1. Ba2PtGa [R3m]: DFT-r2SCAN least plasma energy over polarisations 2.49 eV, ratio of the second-greatest to the greatest of the three principal plasma energies 1, share of sunlight that a flat surface absorbs 44 %, transmittance of daylight through a film 10 nm thick 49 %, plasmonic quality −ε1/ε2 at 633 nm 0.69, reflectance at 633 nm 55 %
2. SmMo6S8 [R-3]: DFT-r2SCAN (remark: 4f moments left out) net moment 0.00 μB/atom
3. In5Te6 [C2/m]: r2SCAN+rVV10 plasma frequency along a 4.24 eV, plasma frequency along b 3.88 eV, plasma frequency along c 3.84 eV, highest plasma frequency of any direction 4.30 eV
4. ScFe2B2 [Cmmm, no. 65]: DFT-r2SCAN bulk modulus 161 GPa
5. Li3Nb6O11 [P-3m1, no. 164]: Meep, on r2SCAN wire-grid extinction ratio at 365 nm 10.0 dB, wire-grid transmittance at 365 nm 75 %
6. monoclinic GaTe: DD-RSH-CAM with spin-orbit coupling theoretical band gap 1.83 eV; vs measured: band gap = 1.66 eV (monoclinic layered, photoluminescence)
7. ZrNiIr [P63/mmc, no. 194]: DFT-r2SCAN bulk modulus 221 GPa
8. Li3FeAl2O6 [C2/m, no. 12]: HSE06 with independent particles Abbe number on HSE06's bands 36.0, electronic permittivity by independent particles on HSE06's bands 3.23, absorption coefficient at 193 nm on HSE06's bands 34.10 per μm
9. Zr2V2C3 [C2/m, no. 12]: r2SCAN with the coupling to phonons Sommerfeld coefficient γ in r2SCAN, with any correction for spin-orbit coupling 10.22 mJ/(mol K²)
10. Ag2ZnSnS4 [I-4, no. 82]: DFT-r2SCAN lattice thermal conductivity along a at 300 K by the Boltzmann equation in r2SCAN 0.89 W/(m K), lattice thermal conductivity along b at 300 K by the Boltzmann equation in r2SCAN 0.89 W/(m K), lattice thermal conductivity along c at 300 K by the Boltzmann equation in r2SCAN 0.77 W/(m K), free path beyond which half of the heat is carried at 300 K by the Boltzmann equation in r2SCAN 13.2 nm, mean lattice thermal conductivity with one isotope of each element at 300 K by the Boltzmann equation in r2SCAN 0.86 W/(m K), share of the heat-carrying phonons' scattering that is by four-phonon collisions at 300 K by the Boltzmann equation in r2SCAN 35.1 %
11. MgCdGe2P4 [I-4, no. 82], temperature: 600, carriers: electrons, doping: 19: DFT-r2SCAN mobility of electrons at 600 K by AMSET along the second-best axis 85 cm²/(V s), share of polar phonons in the pure crystal's scattering of electrons at 600 K 91 %, rate at which polar phonons scatter electrons in the pure crystal at 600 K 37.0 per ps, mobility with 10¹⁹ electrons per cm³ at 600 K by AMSET 60 cm²/(V s), conductivity with 10¹⁹ electrons per cm³ at 600 K by AMSET 96 S/cm, peak power factor with electrons at 600 K by AMSET along the best axis 51.3 μW/(cm K²)
12. HfRhSn [P-62c, no. 190]: DFT-r2SCAN net moment 0.00 μB/atom
13. Cu2CdSnTeS3 [Cm, no. 8]: DFT-HSE06 theoretical band gap 0.84 eV
14. CuAlTe2 [I-42d, no. 122], temperature: 600, bands: hse06, doping: 19: Boltzmann transport with scattering in proportion to the density of states (r2SCAN's bands fitted to HSE06's, with spin-orbit coupling) Seebeck coefficient with 10¹⁹ electrons per cm³ at 600 K, with scattering in proportion to the density of states -356 μV/K, Seebeck coefficient with 10¹⁹ holes per cm³ at 600 K, with scattering in proportion to the density of states 279 μV/K
15. NaGdCu2F8 [I422, no. 97]: r2SCAN+U theoretical least direct gap 3.86 eV
16. Y5SeS5 [C2/m, no. 12]: phonons alone in r2SCAN, at 300 K mean free path of electrons at 300 K in r2SCAN, with any correction for spin-orbit coupling 7.4 nm, phonon-limited resistivity at 300 K in r2SCAN, with any correction for spin-orbit coupling 28.26 μΩ cm
17. Sc5Ag4Si6 [Immm, no. 71]: DFT-r2SCAN net moment 0.00 μB/atom
18. Ba2La2O5 [P21/c, no. 14]: DFT-HSE06 theoretical band gap 5.30 eV
19. ScZr3N4 [Pm-3m, no. 221], compare: mixture: BEEF-vdW formation energy in BEEF-vdW -1.745 eV per atom, spread of the formation energy over BEEF-vdW's ensemble 0.238 eV per atom, spread of the energy above the mixture of its competing phases 6 meV per atom, share of the ensemble in which it lies below the mixture of its competing phases 53 %
20. Ce2Pt3Al5 [Cmc21, no. 36]: DFT-r2SCAN largest atomic moment 0.82 μB, magnetisation 0.00 T, size of the spin polarisation at Fermi level 0.00 %, lead of parallel spins over the best other order -25 meV per magnetic atom
21. CaNiF6 [R-3]: self-consistent phonons (a learned potential corrected by r2SCAN, on DFT's structure as the potential relaxed it when warm) vibrational free energy at 300 K by SCPH in a potential corrected to r2SCAN 25.0 meV per atom, volume at 300 K by SCPH in a potential corrected to r2SCAN 13.06 Å³ per atom, anharmonicity σ at 300 K by SCPH in a potential corrected to r2SCAN 0.246
22. Y2Ge [P-62m, no. 189]: r2SCAN, for the best-conducting or the mean polarisation (remark: above a zero of ε1 at 0.78 eV that is too damped to count) energy of the lowest plasmon for the best-conducting or the mean polarisation 14.18 eV
23. Ca6PbO8 [Fm-3m, no. 225]: DFT-r2SCAN energy of formation -2.79 eV/atom
24. Na3PO4 [Pmn21, no. 31]: r2SCAN+rVV10 bulk modulus 58 GPa